crystal  symmetry  case  functional  result  experimental value
AuCrPPt₄  P4/mmm, No. 123  on the lattice of CrPt4CoP  AM05  magnetic moment 0.5 μB/atom  -
S₅Te₃V₂W₂  Pm, No. 6  -1.5% biaxial strain in the (100) plane  r²SCAN+D3(BJ)  longest distance from V to its first shell of neighbours 2.393 Å; strain normal to the (100) plane 0.431 %  -
CH₆BF₄N₃  R3m, No. 160  -  HSE06+D3  lattice constant a 7.373 Å; lattice constant c 8.585 Å; density 1.810 g/cm³; mean distance to the nearest neighbour 1.159 Å; shortest distance from F to its first shell of neighbours 1.384 Å; longest distance from F to its first shell of neighbours 1.409 Å  a = 7.452, c = 9.105 Å (diffraction)
Ag₂Br₄CsTl  I222, No. 23  -  DFT (PBEsol)  electron effective mass 3.17 m_e  -
HfMn₂O₈Te  Cmmm, No. 65  spins alternating (001) planes  DFT (PBEsol)  magnetic moment 0.0 μB/atom  -
AgCuGeTe₄Zn  I-4, No. 82  -1% biaxial strain in the (001) plane  DFT (PBEsol)  density of states within about 0.2 eV of the Fermi level 0.116 states/eV per atom; energy relative to the unstrained cell 1.001 meV/atom; mean in-plane stress, positive in tension -0.562 GPa  -
Au₂Co₃Mn₂NNi  Fmm2, No. 42  -  vdW-DF-cx  density of states within about 0.2 eV of the Fermi level 0.840 states/eV per atom; spin polarisation near the Fermi level -33.19 %; largest spin moment on one atom 3.073 μB  -
Be₃Cd₅S₇Te  Cm, No. 8  -2% uniaxial strain along [010]  DFT (PBEsol)  hole mass (harmonic mean over directions) 0.501 m_e; energy relative to the unstrained cell 1.978 meV/atom; uniaxial stress, positive in tension -1.391 GPa  -